Computed values

| Formula | Space group | System | measured | Theory | Remark | Result |
|---|---|---|---|---|---|---|
| Hg2PbI6 | No. 160 | - | - | LDA | - | harmonic average of the effective mass of holes over crystal directions 0.692 mₑ |
| cubic antiperovskite Na3OI | - | - | - | PBE+D3 | - | harmonic average of the effective mass of holes over crystal directions 1.258 mₑ |
| ZnMgO2 | No. 156 | -1% biaxial strain in the (0001) plane | - | PW91 | - | harmonic average of the effective mass of holes over crystal directions 0.844 mₑ; elastic strain energy 1.636 meV atom⁻¹; average in-plane normal stress (+ tensile, − compressive) -2.047 GPa |
| SnPbO3 | No. 87 | - | - | PBEsol+U | - | harmonic average of the effective mass of holes over crystal directions 3.485 mₑ |
| α-V2O5 | Pmmn | - | - | r²SCAN | - | harmonic average of the effective mass of holes over crystal directions 2.531 mₑ |
| SnSi4C5 | No. 119 | - | - | PBE | doubtful | harmonic average of the effective mass of holes over crystal directions 0.525 mₑ |
| TiZrHf2O8 | No. 10 | +1% uniaxial strain along [001] | - | WC | - | harmonic average of the effective mass of holes over crystal directions 1.939 mₑ |
| AlGaInP3 | No. 21 | - | - | PBEsol | - | harmonic average of the effective mass of holes over crystal directions 0.239 mₑ; Voigt–Reuss–Hill shear modulus 41.95 GPa; isotropic Young's modulus in the Voigt–Reuss–Hill (VRH) scheme 106.9 GPa; maximum zone-centre vibrational frequency of the computational cell 419.9 cm⁻¹; energy relative to the ordered Imm2 structure 0.588 meV atom⁻¹ |
| MoS2 | - | 2D form, -2.4% biaxial strain in its plane | - | RPBE | - | harmonic average of the effective mass of holes over crystal directions 0.634 mₑ; elastic strain energy 17.98 meV atom⁻¹; average in-plane stress σ_2D (+ tensile, − compressive) -4.223 N/m |
| SnZrO4 | No. 30 | on the lattice of TiSnO4 | - | LDA | - | harmonic average of the effective mass of holes over crystal directions 2.263 mₑ |
| Zn2Mg3O5 | No. 166 | at 8 GPa | - | r2SCAN+rVV10 | - | harmonic average of the effective mass of holes over crystal directions 1.207 mₑ |
| W3S5Se | - | 2D form | - | PBEsol | - | harmonic average of the effective mass of holes over crystal directions 0.421 mₑ |
| InScN2 | No. 123 | - | - | LDA | doubtful | harmonic average of the effective mass of holes over crystal directions 0.530 mₑ |
| ZnB2I8 | No. 164 | - | - | LDA | doubtful | harmonic average of the effective mass of holes over crystal directions 1.109 mₑ |
| TiMg2SiO6 | No. 146 | +1.6% biaxial strain in the (10-10) plane, other dimensions held | - | LDA | - | harmonic average of the effective mass of holes over crystal directions 1.592 mₑ |
| Ga2InScO6 | No. 146 | at 3 GPa | - | PBE | - | harmonic average of the effective mass of holes over crystal directions 1.898 mₑ |
| Pb6CdZnSe8 | P2/m | - | - | PBE | - | harmonic average of the effective mass of holes over crystal directions 0.200 mₑ |
| GeSi7 | No. 8 | +1.2% biaxial strain in the (001) plane | - | PBEsol | doubtful: the gap is so narrow that the bands may be inverted | harmonic average of the effective mass of holes over crystal directions 0.200 mₑ |
| cubic PbCsBr3 | No. 221 | +1.5% shear strain between [001] and [110] | unstrained PbCsBr3 (Pnma): hole mass 0.24 m_e (single crystal, angle-resolved photoelectron spectroscopy) | PBEsol | - | harmonic average of the effective mass of holes over crystal directions 0.137 mₑ; elastic strain energy 0.114 meV atom⁻¹; shear component of the stress tensor 0.059 GPa |
| defect chalcopyrite HgGa2Se4 | I-4 | - | - | PBE | - | harmonic average of the effective mass of holes over crystal directions 0.250 mₑ |
| alpha-GaN | - | +0.5% uniaxial strain along [11-20] | unstrained GaN (P63mc): hole mass 0.6 m_e (300 K) | PBE | - | harmonic average of the effective mass of holes over crystal directions 0.379 mₑ; elastic strain energy 0.238 meV atom⁻¹; σ (uniaxial, tension positive) 1.384 GPa |
| SnHgSe2 | - | sheet | - | SCAN | - | harmonic average of the effective mass of holes over crystal directions 0.764 mₑ |
| GeSi15 | No. 38 | +0.5% biaxial strain in the (010) plane | - | revTPSS | - | harmonic average of the effective mass of holes over crystal directions 0.226 mₑ |
| Al3GaP4 | No. 9 | - | - | TPSS | - | harmonic average of the effective mass of holes over crystal directions 0.323 mₑ |